r²SCANh run on ordered Ge₀.₅Si₀.₅O₂ in P3₁21, no. 152 finished: cell volume per atom = 13.0 Å^3/atom
r²SCAN+U+rVV10 run on Rb₂NaMoCl₆ in Fm-3m, no. 225 finished: cell volume per atom = 26.9 Å^3/atom
DFT (r2SCAN) run on orthorhombic barium disilicate, ISPIN = 1 finished: cell volume per atom = 15.1 Å^3/atom [experiment: BaSi2O5 (Pnma): volume 15.05 Å³/atom (diffraction)]
DFT (r2SCAN) run on Nb₂GeN in P6₃/mmc, no. 194 finished: cell volume per atom = 14.1 Å^3/atom